Simulation summary

At the DFT (r2SCAN) level, GaMg₂ (space group P6̄2c) (P = 8 GPa) shows a calculated band gap Eg of 0.00 eV.
At the DD-r2SCANH level, GeO₅Sc₂ (space group C2/c) (uniaxial strain ε = +1% along [010]) shows a calculated band gap Eg of 7.48 eV.
According to hybrid DFT (HSE06), Ge₂W (space group I4/mmm) (+3.6% biaxial (001) strain at constant perpendicular cell length) has a calculated band gap Eg of 0.00 eV.
At the vdW-DF-cx level, CuPt₅ (space group P4/mmm) shows a calculated band gap Eg of 0.00 eV.
At the DFT (PBEsol) level, BaTaSbO6 (space group P312) shows a calculated band gap Eg of 2.79 eV.
According to hybrid DFT (HSE06), PdCo3Au3In5 (space group P3m1) has a calculated band gap Eg of 0.00 eV.
At the AM05 level, VNi2Zn3 (space group P4/mmm) shows a calculated band gap Eg of 0.00 eV.
At the hybrid DFT (HSE06) level, Fe5SbAs3 (space group Imm2) shows a calculated band gap Eg of 0.00 eV.
At the DSH level, C₁₃H₁₂N₂O₂ (space group P1̄) (P = 3 GPa) shows a calculated band gap Eg of 4.79 eV.
According to TPSS, CrF₅Ni (space group C2/c) has a calculated band gap Eg of 0.58 eV.
At the hybrid DFT (HSE06) level, ordered KIn₀.₅Ga₀.₅Te₂ (space group C2) shows a calculated band gap Eg of 2.22 eV.
According to DFT-LDA, Al₃BN₂Sb₂ (space group Pm) (constrained to the Ga₃BN₂Sb₂ lattice) has a calculated band gap Eg of 0.00 eV.
According to vdW-DF-cx, GePd₃Sr (space group Imma) has a calculated band gap Eg of 0.00 eV.
At the DFT (PBEsol) level, Ag₆Ni (space group R3̄m) shows a calculated band gap Eg of 0.00 eV.
At the DFT (PBEsol) level, Cu₂La₃Sn₄ (space group C2/m) (constrained to the La₃Au₂Sn₄ lattice) shows a calculated band gap Eg of 0.00 eV.
According to hybrid DFT (HSE06), NiPt₁₂Re₃ (space group P4/mmm) has a calculated band gap Eg of 0.00 eV.
According to DFT (PBEsol), MnHg3Se4 (space group P-43m) (spins alternating (111) planes) has a calculated band gap Eg of 0.00 eV.
According to hybrid DFT (HSE06), ScRh4In3 (space group R-3m) (+6.75% shear strain between [1-100] and [0001]) has a calculated band gap Eg of 0.00 eV.
At the hybrid DFT (HSE06) level, Cd₅OSe₄ (space group I4̄m2) (constrained to the Cd₅OS₄ lattice) shows a calculated band gap Eg of 1.43 eV.
According to DFT (r2SCAN), AlIn₆Sb₇ (space group R3m) has a calculated band gap Eg of 0.22 eV.
According to PBEsol+D3(BJ), ordered Hg₀.₅Mg₀.₅S₀.₇₅Te₀.₂₅ (space group P4mm) has a calculated band gap Eg of 0.00 eV.
At the hybrid DFT (HSE06) level, B₄CaO₇ (space group Cmcm) ((001) biaxial strain, ε = +3.6%) shows a calculated band gap Eg of 8.39 eV.
At the hybrid DFT (HSE06) level, Cl₃La (space group P6₃/mmc) shows a calculated band gap Eg of 4.92 eV. As measured, Cl3La (P63/m) has a band gap of 7.0 eV.
According to DFT-LDA, Li2MoF6 (space group P312) has a calculated band gap Eg of 0.00 eV.
At the r2SCANh level, S₂Se₂SnZr (space group Cm) (+3% biaxial (010) strain at constant perpendicular cell length) shows a calculated band gap Eg of 0.61 eV.
According to B3LYP, Ag₃KRb₂Sb₂ (space group R3̄m) ((101̄0) biaxial strain, ε = +2%) has a calculated band gap Eg of 2.30 eV.
According to DFT (r2SCAN), AgLa₅Se₈ (space group I4̄) has a calculated band gap Eg of 1.71 eV.
According to TPSSh, LiNbO3-type GeO₃Zn (P = 3 GPa) has a calculated band gap Eg of 3.11 eV.
At the DFT (r2SCAN) level, ordered Ga₀.₂₅Al₀.₇₅As₀.₂₅Sb₀.₇₅ (space group P3m1) ((101̄0) biaxial strain, ε = +1%) shows a calculated band gap Eg of 0.00 eV.
At the revTPSS level, Mg2Zn3O5 (space group Imm2) (-3% biaxial strain in the (001) plane) shows a calculated band gap Eg of 1.51 eV. As measured, Zn0.6Mg0.4O (alloy, wurtzite, P63mc) has an optical gap of 4.35 eV (film, 298 K, direct-gap plot, excitonic edge, barrier layer, optical transmittance).
According to HSEsol, Sr3Fe2O4I2 (space group I4/mmm) (remark: doubtful: the run may have ended in a false, metastable or unconverged electronic or spin state) has a calculated band gap Eg of 0.00 eV.
According to DFT (PBEsol), Hf₃N₆TaZr₂ (space group P3m1) has a calculated band gap Eg of 0.00 eV.